Calculated properties

SrC2N2S2 (space group C2/c), -1% biaxial strain in the (001) plane / r2SCAN / volume: 18.9 Å³ per atom [measured: unstrained SrC2N2S2 (C2/c): volume = 19.12 Å³/atom (diffraction)]
cubic AgIn₅S₈, (001) plane strained biaxially by +2%, remaining dimensions unchanged / SevenNet-0 (machine-learned potential) / energy relative to the unstrained cell: 6.860 meV/atom / mean in-plane stress, positive in tension: 2.194 GPa
BaMnWHfO₆ (space group No. 216) / PBE / net moment: 0.23 μB per atom
ordered Ta₀.₂₅Nb₀.₇₅N (space group No. 5), ordering with C2 symmetry, 44% of pairs unlike / PET-OMat-S (machine-learned potential) / volume: 11.1 Å³ per atom
tetragonal WSi2 (space group I4/mmm) / r2SCAN / volume: 13.4 Å³ per atom [measured: volume = 13.48 Å³/atom (diffraction)]
BaSrZr₂O₆ (space group No. 25), biaxially strained by +0.75% in the (001) plane / PBE / energy relative to the unstrained cell: 1.594 meV/atom / mean in-plane stress, positive in tension: 2.279 GPa
ordered Ba₀.₅Sr₀.₅O (space group No. 123), under 6 GPa pressure / GW (G₀W₀@PBE) / calculated smallest direct gap: 3.339 eV
ordered ZnSe₀.₄Te₀.₆ (space group No. 119) / PET-OMAD-S+D3(BJ) (machine-learned potential) / bulk modulus: 58 GPa
YNbN₂S (space group No. 187), under uniaxial strain of +0.5% in the [0001] direction / PBE0@PBE / calculated smallest direct gap: 2.095 eV
K2NiGaAs2 (space group Cmce) / PBE / volume: 28.0 Å³ per atom
aluminum orthotantalate (space group No. 65), biaxially strained by -1% in the (100) plane / PBE / static permittivity: 36.7
YAl₅N₆ (space group No. 164), in the unit cell of YGa₅N₆ / rSCAN / hole mass (harmonic mean over directions): 0.473 m_e